Simulation summary

| compound | space group | system | theory | remark | result | lab value |
|---|---|---|---|---|---|---|
| rhombohedral chromium trichloride | - | - | LAK | - | magnetic moment 0.75 μ_B/atom | saturation moment per atom = 0.75 μB (rhombohedral low-temperature phase, in a saturating field, 2 K, magnetization) |
| monoclinic KO3Cl(010) | - | 8.4 Å slab | PBEsol | - | calculated direct band gap 5.039 eV | bulk KO3Cl (P21/m): band gap = 8.0 eV (reflection and photoemission yield spectra) |
| intermetallic CoNiCu(010) | Imm2 | 8.8 Å slab | revPBE | - | workfunction 4.67 eV | - |
| MgCd4Se5 | R3m | (11-20) surface, 4.4 Å film | PBE | - | surface formation energy 0.24 J m⁻² | - |
| HfSiO4 | Cmmm | - | MACE-MPA-0 (machine-learned potential) | - | mean atomic volume 10.2 Å³/atom | HfSiO4 (I41/amd): volume = 10.73 Å³/atom (diffraction) |
| tantala | Cmmm | nitrogen substitutional on oxygen (site 2 of 3), 5% N doping | PBE | - | unit-cell parameter a 3.885 Å; unit-cell parameter b 13.14 Å; c 3.889 Å; ⟨dNN⟩ (dopant site, 3-fold coordination) 2.090 Å; volume change per atom 0.577 % | - |
| ScInN2 | R-3m | neutral Sc vacancy, 28-atom cell | mBJ | doubtful | cell spin magnetic moment 3 μB | - |
| In2GaAl2P5 | Cm | neutral P vacancy (site 1 of 5), 30-atom cell | PBEsol | doubtful: the moment doesn't fit the electron count, so bands are partly filled on this k-mesh | calculated widest band gap in the vicinity of the Fermi level 0.493 eV; calculated gap between the highest occupied and lowest unoccupied levels 0.000 eV | - |
| Al6P2AsSb3 | Pmm2 | cadmium substitutional on aluminum (site 5 of 6), 1 out of 24 | PW91 | doubtful: it includes the strain energy of another functional's geometry | energy of substitution 0.82 eV | - |
| CdMnTe2 | P-3m1 | (10-10) surface, 3.7 Å film | PBE | not the ground state | mean nearest-neighbour distance 2.867 Å; z_max − z_min of the slab's atomic positions 2.047 Å; min. internuclear distance 2.812 Å | - |
| Mo3FeCo2B3 (molybdenum iron cobalt boride) | Amm2 | - | MACE-MPA-0 (machine-learned potential) | - | E_f -0.38 eV per atom | - |
| 3R-molybdenum ditelluride | - | - | GLLB-SC | - | calculated direct band gap 1.465 eV | MoTe2 (P63/mmc): smallest direct gap = 1.06 eV (spectroscopic ellipsometry) |
| Ge3Si3N8 | Cc | - | MACE-MPA-0 (machine-learned potential) | - | bulk modulus 183 GPa | - |
| NaBa3BiO6 (sodium barium bismuth oxide) | R-3c | - | MACE-MPA-0 (machine-learned potential) | - | E_f -2.20 eV per atom | - |
| H2MnO2 | C2/m | neutral hydrogen vacancy, periodic cell with 30 atoms | rSCAN | - | cell spin magnetic moment 1 μB; maximum site-projected spin moment 4.559 μB | - |
| berndtite (tin(IV) sulfide) | P-3m1 | isolated sheet, thickness of 3 layers | LDA | - | mh* (harmonic average over directions) 1.815 m₀ | - |